{"compound": "orthorhombic CsPbBr3", "method": "revPBE", "effective isotropic shear modulus μ [GPa]": 6.41, "Young's modulus (isotropic average) [GPa]": 16.8, "Poisson coefficient ν in the isotropic approximation": 0.308, "elastic constant C11 [GPa]": 22.8, "elastic constant C12 [GPa]": 8.2, "elastic constant C13 [GPa]": 13.1, "observed": "Young's modulus 15.8 GPa"}
{"compound": "Cd4As2I3", "space_group": "Pa-3", "system": "on the r2SCAN+rVV10 structure", "method": "B3LYP", "calculated minimum direct band gap [eV]": 2.50}
{"compound": "CeRu4Sb12", "space_group": "Im-3", "method": "LDA", "mean atomic volume [Å³/atom]": 22.8}
{"compound": "cubic TiC", "method": "BEEF-vdW", "elastic constant C33 [GPa]": 517, "elastic constant C44 [GPa]": 168, "elastic constant C66 [GPa]": 168, "observed": "C44 175 GPa"}
{"compound": "SrMn2As2", "space_group": "P-3m1", "method": "revPBE", "ΔHf [eV atom⁻¹]": -0.59}
{"compound": "TlHgCl3", "space_group": "Pnma", "method": "HSE06", "ΔHf [eV atom⁻¹]": -0.89}
{"compound": "orthorhombic bixbyite Mn2O3", "method": "optB88-vdW", "ΔHf [eV atom⁻¹]": -1.89, "observed": "formation enthalpy -958 kJ/mol (orthorhombic)"}
{"compound": "SrO2", "space_group": "I4/mmm", "method": "PET-MAD (a learned potential that was trained on r²SCAN), at its own relaxed structure and not DFT's", "ΔHf [eV atom⁻¹]": -2.11, "observed": "formation enthalpy -151.71 kcal/mol"}
{"compound": "NaCl-type BaS", "method": "PBEsol", "compression modulus [GPa]": 46, "observed": "bulk modulus 55.1 GPa (high-pressure X-ray diffraction)"}
{"compound": "hexagonal CdS", "method": "PBE0", "effective isotropic shear modulus μ [GPa]": 18.5, "Young's modulus (isotropic average) [GPa]": 50.3, "Poisson coefficient ν in the isotropic approximation": 0.360, "elastic constant C11 [GPa]": 86.2, "elastic constant C12 [GPa]": 50.3, "elastic constant C13 [GPa]": 43.1, "observed": "shear modulus 15 GPa (hexagonal, polycrystal, 293 K), Young's modulus 42 GPa (hexagonal, polycrystal, 293 K), Poisson's ratio 0.38, C11 84.31 GPa (B4 (α-ZnS type), 300 K), C12 54.6 GPa (hexagonal, single crystal, 298 K), C13 47.9 GPa (hexagonal, single crystal, 293 K, ultrasonic)"}
{"compound": "Li2Mo2O5(SeO3)2", "space_group": "Pmn2_1", "system": "on the r2SCAN structure", "method": "PBE0", "calculated E_gap [eV]": 4.46}
{"compound": "SrGa2S4", "space_group": "Fddd", "method": "MS2", "ΔHf [eV atom⁻¹]": -1.27}
{"compound": "AlB2-type CrB2", "space_group": "P6/mmm", "method": "MS2", "longitudinal wave velocity vl [km/s]": 10.1, "transverse speed of sound [km/s]": 6.42, "Debye temperature [K]": 1055, "observed": "Debye temperature 570 K (calorimetric, low temperature, acoustic modes only convention, low-temperature heat capacity)"}
{"compound": "Rb2TeI6", "space_group": "Fm-3m", "method": "MS2", "ΔHf [eV atom⁻¹]": -0.80}
{"compound": "alpha-Fe2O3", "space_group": "R-3c", "method": "r2SCAN", "effective isotropic shear modulus μ [GPa]": 87.3, "Young's modulus (isotropic average) [GPa]": 230, "Poisson coefficient ν in the isotropic approximation": 0.318, "elastic constant C11 [GPa]": 351, "elastic constant C12 [GPa]": 167, "elastic constant C13 [GPa]": 140, "observed": "shear modulus 91 GPa, Young's modulus 228 GPa (298 K), Poisson's ratio 0.27 (hematite, approximate), C11 355.9 GPa (single crystal, 298 K, ultrasonic)"}
{"compound": "corundum-type Ti2O3", "method": "revPBE", "mean atomic volume [Å³/atom]": 10.7, "observed": "volume 10.44 Å³/atom (diffraction)"}